TiPdZn$_{2}$ [Pmmn] by DFT (PBEsol) -> lowest optical phonon at the zone centre (negative if imaginary) 78.13 cm⁻¹, electron-phonon coupling constant λ 0.259, electrons' mean free path at 300 K 5.861 nm
1T-SnSe$_{2}$, [0001] axis strained uniaxially by +2% by r²SCAN+D3(BJ) -> volume 27 Å³ per atom; vs experiment: unstrained SnSe2 (P-3m1): volume 25.73 Å³/atom (diffraction)
Li2ZnGeS4 [I-42m] by PET-MAD-S 1.6 (machine-learned potential) -> lowest optical phonon at the zone centre (negative if imaginary) 110.1 cm⁻¹
Au$_{4}$AgSn$_{3}$ [Pmm2], [001] axis strained uniaxially by -1% by HSE06 hybrid DFT -> volume 22 Å³ per atom
ordered In$_{0.5}$Al$_{0.5}$Sb$_{0.25}$As$_{0.75}$ [P$\bar{4}$m2], [001] axis strained uniaxially by -0.75% by r2SCAN meta-GGA -> volume 27 Å³ per atom
HfTa$_{3}$P$_{4}$ [Pm$\bar{3}$m] by DFT (PBEsol) -> volume 16 Å³ per atom
Hf2Pt2ZnHg [C2/m] by SevenNet-l3i5 (machine-learned potential) -> formation energy -0.8 eV per atom
Ca$_{4}$PBiO [I4mm] by DFT (PBEsol) -> bulk modulus 53 GPa